DFT results

beta-NiGa, (110) plane strained biaxially by -3%
functional: revTPSS
density of states within about 0.2 eV of the Fermi energy: 0.404 states/eV per atom
average electron speed at the Fermi level: 7.483 10⁵ m/s
ΔE vs. the undeformed cell: 24.00 meV atom⁻¹
mean in-plane stress σ_∥ (positive = tensile): -11.43 GPa

Hf3Zr2O10 (I4/mmm), ε_biax = +3% in the (001) plane, all other strains zero
functional: r2SCAN meta-GGA
ΔE vs. the undeformed cell: 38.64 meV atom⁻¹
mean in-plane stress σ_∥ (positive = tensile): 18.48 GPa

InSc4N5 (I4/m)
functional: GGA-PBEsol
mass density: 5.298 g cm⁻³
nearest-neighbor distance averaged over all atoms: 2.188 Å
cell length a: 7.130 Å
unit-cell parameter c: 4.496 Å
mean In-site bond distance (CN = 6): 2.308 Å

CoPd (R-3m)
functional: EAM (force field)
relative energy vs. the P-6m2 polymorph: -12.46 meV atom⁻¹

Ga8P5As3 (Pm)
functional: GGA-PBE
atomic volume: 21.9 Å³ per atom

KFeZr2F11 (C2/m)
functional: PBE+U
maximum atom-resolved spin moment: 3.800 Bohr magnetons

nickel (Ni) (Fm-3m)
functional: r2SCAN meta-GGA
density of states within about 0.2 eV of the Fermi energy: 1.250 states/eV per atom
average electron speed at the Fermi level: 3.517 10⁵ m/s
spin polarisation of the electronic states near the Fermi level: -77.08 %
Voigt–Reuss–Hill shear modulus: 109.1 GPa
VRH-averaged elastic modulus E: 280.6 GPa
c11: 312.0 GPa
experiment: shear modulus 80 GPa, Young's modulus 207 GPa (bulk), C11 250 GPa (298 K)

Ga2PSb (P-4m2), P-4m2-ordered, unlike-pair fraction 50%
functional: GGA-PBEsol
atomic volume: 24.0 Å³ per atom

zinc metavanadate (ZnV2O6) (C2)
functional: PBE0
remark: doubtful: this method may have relaxed the cell to another structure than the given one
calculated direct band gap: 4.900 eV
experiment: ZnV2O6 (C2/m): smallest direct gap 2.6 eV (powder, diffuse reflectance)

rock-salt indium mononitride (Fm-3m)
functional: PW91
atomic volume: 12.9 Å³ per atom
experiment: InN (P63mc): volume 15.39 Å³/atom (diffraction)

LiPd2Sn (Fm-3m)
functional: SevenNet-l3i5 (machine-learned potential)
atomic volume: 16.1 Å³ per atom
experiment: volume 15.36 Å³/atom (diffraction)

4H-ZnS (P63mc)
functional: PET-OMat-S (machine-learned potential)
remark: without LO-TO splitting
ω_max(Γ): 328 1/cm
experiment: ZnS (F-43m): highest zone-centre phonon 277 cm⁻¹ (Raman scattering at room temperature)

Ba3SrCo4O12 (Pm), spins antiparallel between neighbouring (001) planes
functional: GGA-PBE
magnetization M: 0.00 μB/atom

NaLaHf2O6 (P4/mmm)
functional: HSE06 hybrid DFT
calculated E_gap: 5.08 eV

M'-YTaO4 (P2/c), at 2.5 GPa
functional: GGA-PBE
atomic volume: 12.4 Å³ per atom
experiment: YTaO4 (P2/c) at ambient pressure: volume 12.22 Å³/atom (diffraction)

La2Mn7As4 (Pmn21)
functional: GGA-PBE
magnetization M: 1.21 μB/atom